Cr₂MnSe₄ (C2/m), lattice parameters set to MnCr₂S₄ values | DFT-PBEsol | electronic density of states near the Fermi level (within about 0.2 eV) 0.832 states/eV per atom | near-EF spin polarization -27.76 % | maximum local spin moment 2.346 μB
MoReO₆ (P6/mmm), +2% isotropic strain within the (101̄0) plane | DFT-PBEsol (remark: doubtful) | electronic density of states near the Fermi level (within about 0.4 eV) 0.244 states/eV per atom | strain energy 16.00 meV per atom
WSSe, sheet, in-plane strain: +0.8%, biaxial | DFT-PBEsol | strain energy 1.844 meV per atom | average in-plane stress (tensile positive) 1.308 N/m
Sn₂CuAgNi₄ (R3̄m), +0.75% isotropic strain within the (101̄0) plane | MACE-MPA-0 (machine-learned potential) | V/N 14.1 Å³/atom
CaMnSnO4 (Imma), +1% uniaxial strain along [100] | MACE-MPA-0 (machine-learned potential) | strain energy 0.507 meV per atom | axial stress under uniaxial loading (tensile positive) 1.131 GPa
AlInSc₂N₄ (Cmmm) | r2SCAN+rVV10 | Debye temperature derived from elastic moduli 780.9 K
Ta₂Li₁₆P₈O (R3̄) | MACE-MPA-0 (machine-learned potential) | ΔEf -0.83 eV atom⁻¹
TaHf₂TiO₈ (P2) | RPBE | maximum local spin moment 0.678 μB
CrReO6 (P4mm) | PET-OMat-S (machine-learned potential) (remark: doubtful: it relaxed to a cell whose proportions differ from the given one's by over 8%) | V/N 14.9 Å³/atom
Ti₂ZrBa₃O₉ (Cmmm), +3% uniaxial deformation along [100] | MACE-MPA-0+D3(BJ) (machine-learned potential) | V/N 13.8 Å³/atom
Cu₂LiCsBr₆ (I4̄m2), at 1.5 gigapascals | PET-OMat-S (machine-learned potential) | V/N 27.6 Å³/atom
InGaN2 (P3m1) | RPBE (remark: doubtful: it includes the strain energy of another functional's geometry) | ΔEf 0.03 eV atom⁻¹
Zn₅MgO₆ (P3m1), -1% uniaxial deformation along [11̄00] | DFT-r2SCAN | average transverse strain 0.376 %
Zn₂Pb₂SeSTe₂ (P3m1) | PET-OMat-S (machine-learned potential) | V/N 34.0 Å³/atom
ordered W₀.₅Mo₀.₅O₃ (P4mm), +0.75% isotropic strain within the (001) plane | PET-MAD-S 1.6 (machine-learned potential) (remark: without LO-TO splitting) | ω_max(Γ) 968 cm-1
rock-salt PbTe (Fm-3m), +1.5% uniaxial strain along [111] | DFT-PBE | V/N 35.6 Å³/atom; vs experiment: unstrained PbTe (Fm-3m): volume = 33.90 Å³/atom (diffraction)
AlGaSc₂N₄ (P4/mmm) | DFT-PBEsol | ΔEf -1.30 eV atom⁻¹
W₂MoS₉ (Cmmm) | DFT-PBEsol | bulk modulus 76 GPa
Sn₂WFe (P2₁), +2.4% biaxial strain in (010), no Poisson relaxation | PET-OMat-S (machine-learned potential) | strain energy 14.87 meV per atom | mean in-plane normal stress in the tension-positive convention 5.164 GPa
Ta3VS10 (Pmm2) | DFT-r2SCAN | electronic density of states near the Fermi level (within about 0.4 eV) 0.407 states/eV per atom
RuScP (P6̄2m) | PW91 | electronic density of states near the Fermi level (within about 0.2 eV) 0.330 states/eV per atom
ZnMgSi₂O₆ (Cm), +1% uniaxial deformation along [010] | optB88-vdW | calculated minimum direct energy gap 3.720 eV
VOBrI, sheet, lattice parameters set to NbOBrI values | DFT-HSE06 | valence band maximum below the vacuum level 6.51 eV
Ag₂KCs₃As₂ (Pm) | RPBE | conduction-band effective mass 0.32 m0